cubic potassium antimonide; the RPA on the volume (on r2SCAN's orbitals); volume by the RPA: 36.90 Å³ per atom; vs measured: volume 38.29 Å³/atom (diffraction)